Computed values

## (101̄0) wurtzite CdS surface, t_film = 10.9 Å
DFT-PBE results
ionization energy: 5.95 eV
lab value: CdS (P63mc): ionisation energy = 7.21 eV

## CaCl2 (R-3m), sheet, 1 layer
HSE06@PBE results
ionization energy: 9.22 eV

## orthorhombic SnSe (Pnma), two-dimensional structure, 1-layer slab
rev-vdW-DF2 results
ionization energy: 4.48 eV
lab value: SnSe (orthorhombic (GeS-type, Pnma)): ionisation energy = 4.92 eV ((100) face, XPS secondary cut-off)

## (100) BaHCl surface (P4/nmm), t_film = 6.6 Å
rSCAN results
ionization energy: 4.82 eV

## ordered Hf₀.₅Zr₀.₅S₂, two-dimensional structure
hybrid DFT (HSE06) results
ionization energy: 7.02 eV

## (110) ordered Si₀.₅Ge₀.₅O₂ surface (C222₁), t_film = 15.0 Å
DFT-PBE results
ionization energy: 8.29 eV

## ScSbSeTe₂ (R3m), two-dimensional structure, number of layers: 2
LAK results
remark: doubtful
ionization energy: 4.40 eV

## (010) Ge₂SiN₄ surface (P2₁/m), t_film = 4.6 Å
DFT-PBEsol results
ionization energy: 5.97 eV

## (101̄0) RbCs₃Br₂I₂ surface (R3̄m), t_film = 7.4 Å
DFT-PBEsol results
ionization energy: 4.71 eV

## (010) Ge₂N₂O surface (Cc), t_film = 5.4 Å
DFT-PBE results
ionization energy: 6.89 eV

## beta-H₂NiO₂, two-dimensional structure, number of layers: 2
HSE03 results
ionization energy: 4.03 eV

## alpha-GeSe (Pnma), sheet, 1 layer
optB86b-vdW results
ionization energy: 4.61 eV
lab value: GeSe (orthorhombic layered, Pnma): ionisation energy = 5.48 eV (XPS)

## (112̄0) wurtzite GaP surface (P6₃mc), t_film = 3.8 Å
RPBE+D3 results
ionization energy: 5.59 eV
lab value: GaP (F-43m): ionisation energy = 5.86 eV

## GaAl₂In₃Se₄Te₂, two-dimensional structure
PBE+SOC results
ionization energy: 5.35 eV

## A-type Y2O3 (P-3m1), (11-20) surface, 7.3 Å film
HSE06@PBE results
ionization energy: 5.60 eV

## (110) zinc-blende ZnSe surface (F4̄3m), t_film = 10.1 Å
DFT-PBE results
ionization energy: 5.69 eV
lab value: ionisation energy = 6.82 eV ((110) face, photothreshold)